Simulation summary

* monoclinic ordered MoS1.5Se0.5 in Cm, No. 8, 2D sheet, 1L nanosheet: SCAN (remark: doubtful) IP 6.18 eV
* lime (CaO), (001) slab, 14.3 Å thick layer: PBEsol IP 4.11 eV
* hexagonal SnSSe in P6_3mc, No. 186, 2D sheet, number of layers: 2: MS2 (remark: doubtful) IP 6.55 eV
* GeSb2SeTe3 in R3m, sheet, 2 layers: HSE06 (remark: doubtful: the k-points may have missed a band edge, or a crossing of bands) IP 5.37 eV
* monoclinic SiO2 (010) in Cc, No. 9, 13.2 Å thick layer: LDA IP 6.83 eV [lab value: SiO2 (amorphous): ionisation energy = 9.4 eV]
* ScInN2 in P4/mmm, (110) surface, 9.1 Å film: r2SCAN IP 3.88 eV
* Sb2SeTe2, 2D sheet: PW91 (remark: doubtful) IP 5.10 eV
* BN in P-6m2, sheet, 2 layers: SCAN (remark: doubtful) IP 6.11 eV
* monoclinic HfSnS4 in C2/m, No. 12, 2D sheet, number of layers: 2: PBEsol IP 6.36 eV
* Bi2Te3 in R-3m, sheet, 2 layers: PBE+D3(BJ) IP 4.96 eV [lab value: Bi2Te3 (R-3m): ionisation energy = 5.3 eV (photoemission threshold)]
* rhombohedral ordered InP0.5Sb0.5 (11-20) in R3m, No. 160, 4.4 Å thick layer: PBE IP 5.09 eV
* orthorhombic ordered GaAs0.8Sb0.2 (100) in Imm2, No. 44, 4.1 Å thick layer: PBE0@PBE IP 5.86 eV
* alpha-quartz GeO2 (0001), 9.4 Å thick layer: HSE06@PBE IP 9.48 eV
* MoO2, sheet: optB88-vdW IP 7.18 eV
* trigonal LuYO3 (11-20) in P3m1, No. 156, 5.4 Å thick layer: HSE06@PBE IP 5.34 eV
* scheelite-type PbMoO4 (001), 12.0 Å thick layer: HSE06@PBE IP 7.75 eV
* KCl, (110) film, about 8 Å thick: HSE06 IP 6.39 eV
* monoclinic ordered Cd0.25Zn0.75O (010) in Cm, No. 8, 5.0 Å thick layer: PBE IP 5.83 eV
* tetragonal Bi2O2Se (100) in I4/mmm, No. 139, 7.7 Å thick layer: r2SCAN IP 4.99 eV [lab value: Bi2O2Se (I4/mmm): ionisation energy = 5.1 eV (n-type, valence band level)]
* rhombohedral ordered InP0.8As0.2 (11-20) in R3m, No. 160, 8.5 Å thick layer: PBE0+D3(BJ)-ATM IP 5.91 eV
* anhydrite (CaSO4), (001) slab, 7.0 Å thick layer: PBEsol IP 7.20 eV
* hexagonal diamond Si (10-11), H-terminated 10.3 Å slab: WC IP 4.61 eV
* rhombohedral GaS in R-3m, No. 166, 2D sheet, number of layers: 2: LDA IP 5.98 eV [lab value: GaS (P63/mmc): ionisation energy = 6.5 eV]
* alpha-GeSe in Pnma, sheet, 1 layer: vdW-DF-cx IP 4.58 eV [lab value: GeSe (orthorhombic layered, Pnma): ionisation energy = 5.48 eV (XPS)]